Computed values

Q: What does HSE06@PBE give for the (11$\bar{2}$0) facet of Al$_2$CS (R3m, No. 160) (8.7 Å film)?
A: The valence band maximum below the vacuum level is 5.13 eV.

Q: What does GGA-PBEsol give for the (010) facet of Zn$_2$SiO$_4$ (zinc silicate) (Pbam, No. 55) (9.4 Å film)?
A: The valence band maximum below the vacuum level is 5.69 eV.

Task: estimate the PBE0@PBE result for the (100) surface of Ge4S3Se5 (C2) (5.1 Å film).
Answer: valence band maximum below the vacuum level 6.79 eV

In experiments on SnS2 (P-3m1), the ionisation energy is 6.44 eV (single crystal, 300 K, slight surface contamination, possible band bending, XPS).
Task: estimate the PBE+D3(BJ) result for a two-dimensional crystal of 2H-tin disulfide (5 layers).
Answer: valence band maximum below the vacuum level 6.58 eV

Task: estimate the GGA-PBEsol result for the (11-20) surface of Zn5S3Se2 (R3m) (3.9 Å film).
Answer: valence band maximum below the vacuum level 6.02 eV

Task: estimate the HSE06@PBE result for the (111) facet of vacancy-ordered double perovskite cesium hafnium chloride (11.9 Å film).
Answer: valence band maximum below the vacuum level 7.81 eV

Task: estimate the GGA-PBE result for the (010) facet of In$_3$PAsSb (Imm2, No. 44) (6.6 Å film).
Answer: valence band maximum below the vacuum level 4.69 eV

Q: What does GGA-PBE give for the (110) facet of Si (silicon) (9.6 Å film, hydrogen-capped)?
A: The valence band maximum below the vacuum level is 4.73 eV.

Experiment gives ZnS (phase not stated) an ionisation energy of 7.5 eV (photothreshold).
Q: What does GGA-PBEsol give for the (10-10) surface of wurtzite ZnS (P63mc) (9.8 Å film)?
A: The valence band maximum below the vacuum level is 5.96 eV.

Task: estimate the PBEsol+D3(BJ) result for the (10$\bar{1}$0) facet of hexagonal GaInO$_3$ (P6$_3$/mmc, No. 194) (5.8 Å film).
Answer: valence band maximum below the vacuum level 6.42 eV

Task: estimate the HSE06@PBE result for the (010) surface of GaAl4AsSb4 (P1) (4.3 Å film).
Answer: valence band maximum below the vacuum level 5.54 eV

Q: What does LDA give for a two-dimensional crystal of r-boron nitride (R3m, No. 160) (1 layer)?
A: The valence band maximum below the vacuum level is 6.08 eV.

Q: What does SCAN give for the (100) surface of InGa2Al2P5 (Imm2) (3.9 Å film)?
A: The valence band maximum below the vacuum level is 5.68 eV.

Experimentally, MoS2 (2H monolayer, P63/mmc) has an ionisation energy of 6.02 eV (monolayer, UPS).
Q: What does HSE06@PBE give for a sheet of 3R-MoS2 (R3m) (2 layers) (remark: doubtful)?
A: The valence band maximum below the vacuum level is 5.61 eV.

Task: estimate the PBE+D3(BJ) result for a two-dimensional crystal of In$_2$SeS (R3m, No. 160) (1 layer) (remark: doubtful).
Answer: valence band maximum below the vacuum level 6.29 eV

Task: estimate the GGA-PBEsol result for the (11$\bar{2}$0) facet of Al$_2$AsSb (R3m, No. 160) (8.5 Å film).
Answer: valence band maximum below the vacuum level 5.09 eV

Q: What does GGA-PBEsol give for the (110) facet of Cs$_2$SiF$_6$ (cesium hexafluorosilicate) (Fm$\bar{3}$m, No. 225) (9.4 Å film)?
A: The valence band maximum below the vacuum level is 7.86 eV.

As measured, KI (Fm-3m) has an ionisation energy of 7.3 eV (photoemission threshold).
Q: What does PBEsol+D3 give for the (110) facet of B2 potassium iodide (12.3 Å film)?
A: The valence band maximum below the vacuum level is 5.08 eV.

Task: estimate the LDA result for the (11$\bar{2}$0) facet of AlGa$_3$PAs$_3$ (R3m, No. 160) (9.9 Å film).
Answer: valence band maximum below the vacuum level 5.18 eV

Q: What does GGA-PBE give for the (11-20) surface of LaAgO2 (R-3m) (3.8 Å film)?
A: The valence band maximum below the vacuum level is 4.74 eV.

Q: What does r²SCAN+rVV10 give for the (010) surface of NbVO5 (Cm) (3.7 Å film)?
A: The valence band maximum below the vacuum level is 7.14 eV.

As measured, CsPbI3 (orthorhombic perovskite, Pnma) has an ionisation energy of 6.25 eV (film, UPS with fitted band onset).
Q: What does GGA-PBEsol give for the (010) facet of δ-cesium lead iodide (4.8 Å film)?
A: The valence band maximum below the vacuum level is 6.01 eV.

Q: What does GGA-PBEsol give for the (100) facet of SnGe (Pmma, No. 51) (8.6 Å film, hydrogen-capped)?
A: The valence band maximum below the vacuum level is 4.43 eV.

Q: What does r²SCAN+D3(BJ) give for a two-dimensional crystal of HfSSe (C2/m, No. 12) (1 layer)?
A: The valence band maximum below the vacuum level is 6.12 eV.

Task: estimate the GGA-PBEsol result for a (11$\bar{2}$0)-oriented slab of Ga$_2$NAs (about 7 Å thick (on the ordered crystal's own axes)).
Answer: valence band maximum below the vacuum level 4.98 eV

Q: What does GGA-PBEsol give for the (11$\bar{2}$0) facet of SnGeSTe (R3m, No. 160) (8.3 Å film)?
A: The valence band maximum below the vacuum level is 4.70 eV.

Task: estimate the AM05 result for the (11-20) surface of Ga3B2As4Sb (R3m) (7.7 Å film).
Answer: valence band maximum below the vacuum level 4.83 eV

Q: What does HSE06@PBE give for the (100) facet of MgSiO$_3$ (magnesium metasilicate) (C2/m, No. 12) (6.3 Å film)?
A: The valence band maximum below the vacuum level is 9.10 eV.

Task: estimate the r²SCAN result for the (11$\bar{2}$0) facet of ilmenite-type magnesium titanate (10.2 Å film).
Answer: valence band maximum below the vacuum level 7.15 eV

Task: estimate the GGA-PBE result for the (001) facet of monoclinic lanthanum tantalate (11.5 Å film).
Answer: valence band maximum below the vacuum level 5.59 eV

Task: estimate the HSEsol result for the (11$\bar{2}$0) facet of O3-type sodium chromium disulfide (5.3 Å film) (remark: doubtful: the cells may be in different spin or electronic states, so their differences needn't come from the stated change).
Answer: valence band maximum below the vacuum level 4.57 eV

Measurements on ZnO (P63mc) find an ionisation energy of 7.82 eV (photothreshold).
Task: estimate the HSE06 result for the (110) facet of rock-salt zinc oxide (Fm$\bar{3}$m, No. 225) (10.7 Å film).
Answer: valence band maximum below the vacuum level 6.11 eV